crystal & space group & case & theory & remark & result & experiment \\
\hline
rhombohedral Al7As4Sb3 & R3m, #160 & point defect As_Sb^× (site 3 of 3), calculated in a cell of 42 atoms & HSE06 & - & computed widest gap near the Fermi level 1.269 eV; computed gap between filled and empty levels 1.269 eV & Al7As4Sb3 (alloy, F-43m): band gap = 1.64 eV (film, photocurrent spectrum) \\
CuPt-ordered Ga2PAs & R3m & (11-20) surface, 3.9 Å film & PBE0@PBE & - & electron affinity 3.12 eV & - \\
β-InGaO3 & - & - & LDA & doubtful: it includes the strain energy of another functional's geometry & formation energy -2.04 eV/atom & - \\
hcp Cu & P63/mmc & (0001) surface, 16.6 Å film & PBEsol & - & density of states within about 0.2 eV of the Fermi level 0.333 states/eV per atom & - \\
wadsleyite (Mg2SiO4) & Imma & neutral Mg vacancy (site 2 of 3), 28-atom cell, from the pure elements & PBEsol & - & formation energy 8.90 eV & - \\
tetragonal ScAlN2 & I4_1/amd, #141 & (001) surface, d_slab = 4.2 Å & PBEsol & - & ionization potential 3.68 eV & - \\
Ruddlesden–Popper Sr3Ti2O7 & I4/mmm, #139 & point defect V_O^× (site 3 of 3), 48-atom supercell, referenced to the pure elements & r2SCAN+rVV10 & doubtful: it includes the strain energy of another functional's geometry & formation energy 5.78 eV & - \\
monoclinic Ni2GeSi & P2_1/m, #11 & (010) surface, d_slab = 6.8 Å & PBE & - & surface energy 1.59 J/m2 & - \\
NbMoN2 & P-6m2 & Mn substituting for Mo, 1 in 9 & r2SCAN & - & lattice constant a 2.938 Å; lattice constant c 5.534 Å; mean distance from the doped site to its 6 nearest neighbours 2.244 Å; change in volume per atom -0.024 % & - \\
Au2Al & - & slab model of the (001) surface, thickness ≈ 9 Å & r2SCAN+SOC & - & computed band gap 0.00 eV & - \\
hydrophilite (CaCl2) & - & (010) surface, d_slab = 9.6 Å & HSE06@PBE & - & ionization potential 8.80 eV & - \\
monoclinic ZrTiTe4 & P2/m, #10 & 2D sheet, thickness 1 layer & PBE+D3(BJ) & - & formation energy -0.63 eV/atom & - \\
marcasite FeS2 & Pnnm & Cl substituting for S, under +2% of biaxial strain in the (001) plane, 1 in 16 & PBE & - & net spin moment of the cell 1 μB; largest spin moment on one atom 0.224 μB & - \\
monoclinic Cd2MgZnS3Te & Pm, #6 & point defect V_Cd^× (next to 3 S and 1 Te), calculated in a cell of 32 atoms & r2SCAN & doubtful: the moment doesn't fit the electron count, so bands are partly filled on this k-mesh & net spin moment of the cell 1.616 μB; largest spin moment on one atom 0.363 μB & - \\
cubic Al3InAs4 & P-43m, #215 & - & PBEsol & - & hole mass (harmonic mean over directions) 0.210 m_e & - \\
hexagonal Cu2CdSn & P-6m2, #187 & - & MACE-MPA-0 (machine-learned potential) & - & shear modulus (Hill average) 15.30 GPa; Young's modulus (Hill average) 42.66 GPa; elastic constant C11 81.34 GPa; elastic constant C12 68.52 GPa; elastic constant C13 48.82 GPa; elastic constant C33 111.0 GPa & - \\
hexagonal Mn3Pt & P6_3/mmc, #194 & (10-10) surface, d_slab = 8.9 Å & PBE & doubtful & computed band gap 0.00 eV & bulk Mn3Pt (cubic L1_2, Pm-3m): band gap = 0 eV (metallic, no gap) \\
LuGaO3 & C2/m & - & PBEsol & - & volume 12.9 Å³/atom & - \\
orthorhombic TiTaAl4 & Amm2, #38 & (010) surface, d_slab = 7.9 Å & PBE & - & work function 4.33 eV & - \\
monoclinic In2Ga2AlAs5 & Cm, #8 & point defect As_i^×, calculated in a cell of 30 atoms & PBE & - & largest shift of a host atom 1.128 Å & - \\
tetragonal PbSnSSe & P4/mmm, #123 & - & LDA & - & lattice constant a 4.153 Å; lattice constant c 5.893 Å; density 7.138 g/cm³; mean distance to the nearest neighbour 2.937 Å; mean distance from Se to its 6 nearest neighbours 2.940 Å & - \\
hexagonal KSnAs & P6_3mc, #186 & (10-10) surface, d_slab = 3.6 Å & r2SCAN & - & surface energy 0.44 J/m2 & - \\
trigonal Ga4Se3S & P3m1, #156 & point defect As_Se (site 2 of 3), 1/12 substitution & PBE+D3(BJ) & doubtful: the moment doesn't fit the electron count, so bands are partly filled on this k-mesh & net spin moment of the cell 0.555 μB; largest spin moment on one atom 0.043 μB & - \\
trigonal PdNi2 & P-3m1, #164 & - & EAM (force field) & - & elastic constant C44 47.06 GPa; Poisson's ratio (Hill average) 0.336; longitudinal speed of sound in a polycrystal 4.662 km/s; transverse speed of sound in a polycrystal 2.320 km/s; elastic Debye temperature 334.1 K & - \\